DFT results

Q: What does HSE06 give for a neutral La-on-Te antisite defect in Ba2La2NiTe2O12 (R-3) (38-atom supercell) (remark: doubtful)?
A: The computed largest spacing between adjacent energy levels near the Fermi level is 0.814 eV, the computed HOMO-LUMO energy gap ΔE_HL is 0.814 eV, the net magnetic moment of the simulation cell (spin only) is 3 μ_B and the max. atomic spin moment m_s is 1.737 μ_B.

Task: estimate the HSE06 result for Ni substituting for Ga in Ga2Te5 (I4/m) (1 out of 8) (remark: doubtful).
Answer: computed largest spacing between adjacent energy levels near the Fermi level 0.476 eV
Experiment gives Ga2Te5 (I4/m) a smallest direct gap of 1.36 eV (film, optical absorption corrected for scattering).

Task: estimate the TASK result for Ta2O5 (Cmmm).
Answer: computed largest spacing between adjacent energy levels near the Fermi level 3.255 eV and computed HOMO-LUMO energy gap ΔE_HL 3.255 eV
When Ta2O5 (phase not stated) is measured, the band gap is 4.0 eV (approximate).

Q: What does HLE16 give for a neutral O vacancy (4-fold site) in CuTi2O5 (C2/c) (32-atom supercell) (remark: doubtful: the moment doesn't fit the electron count, so bands are partly filled on this k-mesh)?
A: The computed largest spacing between adjacent energy levels near the Fermi level is 0.786 eV and the computed HOMO-LUMO energy gap ΔE_HL is 0.000 eV.